| formula | space group | system | method | remark | result | experiment |
|---|---|---|---|---|---|---|
| Ti2MoGe6 | C222 | +1% biaxial strain in the (001) plane | PBEsol | - | electronic density of states near the Fermi level (within about 0.2 eV) 0.335 states/eV per atom; strain energy per atom 3.046 meV atom⁻¹; mean in-plane normal stress in the tension-positive convention 3.095 GPa | - |
| cubic BaFeO3 | Pm-3m | +1.2% uniaxial strain along [001] | LDA | - | electronic density of states near the Fermi level (within about 0.2 eV) 0.234 states/eV per atom; spin polarization ratio near the Fermi energy -18.81 %; maximum local spin moment 2.856 μB | - |
| RuFeP2 | No. 11 | +1% equibiaxial strain in (001) | PBEsol+SOC | - | electronic density of states near the Fermi level (within about 0.2 eV) 0.492 states/eV per atom; maximum local spin moment 0.308 μB; largest single-atom μ_orb (magnitude) 0.003 μB | - |
| Zr5Ru4In | No. 123 | +1.2% uniaxial deformation along [100] | PBEsol | doubtful | electronic density of states near the Fermi level (within about 0.2 eV) 0.348 states/eV per atom | - |
| ordered Y2Co2In0.5Ga0.5 | No. 5 | moments aligned ferromagnetically | LDA | - | electronic density of states near the Fermi level (within about 0.2 eV) 0.871 states/eV per atom; maximum local spin moment 0.000 μB | - |
| MoN | No. 194 | - | r²SCAN | - | electronic density of states near the Fermi level (within about 0.2 eV) 0.357 states/eV per atom; modulus of rigidity (Hill average) 219.4 GPa; E_Hill 549.8 GPa; elastic constant C11 622.5 GPa; elastic constant C12 228.3 GPa; elastic constant C13 221.1 GPa | MoN (P63mc): shear modulus = 190 GPa (ultrasonic sound velocities) |
| MoPt5Cu4 | No. 123 | - | PBEsol | - | electronic density of states near the Fermi level (within about 0.2 eV) 0.781 states/eV per atom; modulus of rigidity (Hill average) 91.14 GPa; E_Hill 242.3 GPa; elastic constant C11 392.2 GPa; elastic constant C12 141.0 GPa; elastic constant C13 199.9 GPa | - |
| Sn2PtTe6 | No. 164 | (10-10) biaxial strain, ε_∥ = -3.6%, ε_⊥ = 0 | LDA | - | electronic density of states near the Fermi level (within about 0.2 eV) 0.480 states/eV per atom | - |
| Sc3CoIn | No. 194 | -1.6% uniaxial deformation along [1-100] | PBEsol | - | electronic density of states near the Fermi level (within about 0.2 eV) 0.940 states/eV per atom; strain energy per atom 1.482 meV atom⁻¹; uniaxial stress σ (positive in tension) -1.395 GPa | - |
| MgTaCo4Ga2 | No. 123 | - | PBEsol | - | electronic density of states near the Fermi level (within about 0.2 eV) 0.637 states/eV per atom; spin polarization ratio near the Fermi energy 44.60 %; maximum local spin moment 0.300 μB | - |
| AgCo4Ni3 | No. 156 | -1.5% equibiaxial strain in (0001) | BEEF-vdW | - | electronic density of states near the Fermi level (within about 0.2 eV) 1.092 states/eV per atom; spin polarization ratio near the Fermi energy -71.27 %; maximum local spin moment 1.731 μB; strain energy per atom 6.865 meV atom⁻¹; mean in-plane normal stress in the tension-positive convention -6.248 GPa | - |
| Zr3O | No. 182 | +3% equibiaxial strain in (11-20) | r²SCAN | - | electronic density of states near the Fermi level (within about 0.2 eV) 0.674 states/eV per atom; strain energy per atom 17.83 meV atom⁻¹; mean in-plane normal stress in the tension-positive convention 4.903 GPa | - |
| LaCo2As2 | I4/mmm | - | HSE06 | - | electronic density of states near the Fermi level (within about 0.2 eV) 0.299 states/eV per atom; spin polarization ratio near the Fermi energy -23.14 %; maximum local spin moment 1.319 μB | - |
| AgInS2 | No. 166 | at 4 GPa | PBEsol | - | electronic density of states near the Fermi level (within about 0.2 eV) 0.194 states/eV per atom; mean carrier speed at the Fermi energy 3.650 10⁵ m/s | - |
| fcc Co | - | - | rSCAN | - | electronic density of states near the Fermi level (within about 0.2 eV) 0.670 states/eV per atom; mean carrier speed at the Fermi energy 5.266 10⁵ m/s; spin polarization ratio near the Fermi energy -62.33 %; maximum local spin moment 1.867 μB | Co (cubic close-packed (fcc), nanocrystalline, Fm-3m): ordered moment = 1.8 μB (film, 21.6 nm, for Co, 300 K, SQUID magnetometry) |
| Fe2Ni7 | P-31m | - | PBEsol | - | electronic density of states near the Fermi level (within about 0.2 eV) 0.981 states/eV per atom; spin polarization ratio near the Fermi energy -67.10 %; maximum local spin moment 2.579 μB | - |